Simulation summary

- MoSSe (P-3m1, no. 164), isolated sheet, number of layers: 2: PBE+D3(BJ) electron affinity 3.7 eV
- Ti2CN (R-3m, no. 166), (11-20) slab, film 6.1 angstroms in thickness: PBE mean distance to the closest neighbouring atom 2.008 Å, vertical distance between the film's topmost and bottommost nuclei 4.583 Å, smallest interatomic separation 1.976 Å
- SiGe (P1), neutral Ge vacancy (site 1 of 6), 24-atom cell, Si-rich: LDA (remark: doubtful: it includes the strain energy of another functional's geometry) formation energy E_f 3.1 eV
- Si3GeSn2 (P3m1, no. 156): PBE (remark: without LO-TO splitting) maximum zone-center phonon frequency (no LO-TO splitting) 390 cm-1
- YAlO3 (yttrium orthoaluminate) (R32, no. 155): PBEsol bulk modulus B0 182 GPa; vs expt.: YAlO3 (Pnma): bulk modulus 192 GPa (isothermal equation of state from diffraction to 8.8 GPa)
- Ga3Al2P3As2 (Cm, no. 8), Ni substituting for Al (next to 1 As and 3 P), 1 out of 6: LDA (remark: doubtful: the moment doesn't fit the electron count, so bands are partly filled on this k-mesh) cell spin magnetic moment 1.521 μB, maximum spin magnetic moment on a single atom 0.637 μB
- monoclinic indium monoselenide, isolated sheet, number of layers: 1: r2SCAN theoretical bandgap energy 2.1 eV; vs expt.: InSe (gamma, layered, R3m): optical gap 1.9 eV (few layers, 2 layers, photoluminescence)
- ordered Mg0.5Zn0.5O (P3m1, no. 156): HSE06@PBE theoretical largest gap near EF 3.086 eV, theoretical highest occupied to lowest unoccupied eigenvalue gap 3.086 eV; vs expt.: Mg0.5Zn0.5O (alloy): band gap 4.5 eV (film, metastable solid solution)
- B2 ScAl: r2SCAN DOS within ~0.4 eV of EF 0.447 states/eV per atom, GH 47.76 GPa, isotropic Young's modulus in the Voigt–Reuss–Hill (VRH) scheme 120.0 GPa, C11 101.2 GPa, C12 72.65 GPa, C44 100.6 GPa
- InGa2As3 (Imm2, no. 44): LDA cell volume per atom 24 Å³/atom
- NiCu3 (Pmmm), (110) surface, 6.2 Å film: PBEsol (remark: doubtful: it includes the strain energy of another functional's geometry) specific surface energy 2.2 J m-2
- Bi3SbSe2Te4 (Cm), (010) surface, 6.4 Å film: PET-OMAD-S+D3(BJ) (machine-learned potential) specific surface energy 0.8 J m-2